Simulation summary

According to r2SCAN meta-GGA, a neutral O vacancy (site 4 of 6) in Zn3InAlO6 in R3m (33-atom cell, from the pure elements) has an energy of formation of 6.61 eV.
According to DFT (PBEsol), Ru2CoNi in Pmmm, orthorhombic has a ΔE_f of 0.16 eV atom⁻¹.
According to HSE06@PBE, InAlPSb in Pmm2, orthorhombic has a computed largest energy gap near the Fermi level of 0.954 eV and a computed HOMO-LUMO gap of 0.954 eV.
According to PBEsol+D3, InGaS2 in P-3m1, trigonal has a m_e* of 0.17 m₀.
According to rSCAN, a two-dimensional structure of TaTe2 in P6_3/mmc, hexagonal (layer count 1) has a work function φ of 5.01 eV.
According to HSE06@PBE, the (010) surface plane of SrSnS3 in Pnma, orthorhombic (film 3.9 angstroms in thickness) has an ionisation energy of 7.26 eV.
At the PET-OMat-S (machine-learned potential) level, the (111) surface of Pd in Fm-3m (11.4 Å film) shows a surface energy per unit area of 1.26 J/m2. Experiment gives Pd (fcc, Fm-3m) a mean surface energy of 2.1 J/m².
At the PET-OMat-S (machine-learned potential) level, Mg6Sb3As in R-3m, rhombohedral shows a C44 of 19.14 GPa and a maximum zone-centre phonon frequency ω_max of the modelled cell of 301.6 cm⁻¹.
According to DFT (PBEsol), the (0001) surface plane of α-quartz SiO2 (film 7.4 angstroms in thickness) has an ionisation energy of 8.64 eV. When SiO2 (amorphous) is measured, the ionisation energy is 9.4 eV.
At the DFT (PBE) level, a Ge-for-N substitution (site 2 of 4) in alpha-Si3N4 (1 of 16 replaced) (remark: doubtful) shows a substitution energy E_sub of 6.48 eV.
According to rev-vdW-DF2, a two-dimensional structure of 3R-MoTe2 (3L) has a computed bandgap of 0.85 eV. Measurements on MoTe2 (P63/mmc) find an optical gap of 1.1 eV (nanostructure, 1 layer, absorption spectrum).
At the MACE-MPA-0 (machine-learned potential) level, an As-for-Ge substitution (site 1 of 3) in Si4Ge3Sn in P3m1, trigonal (1 of 12 replaced) shows a substitution energy E_sub of -0.01 eV.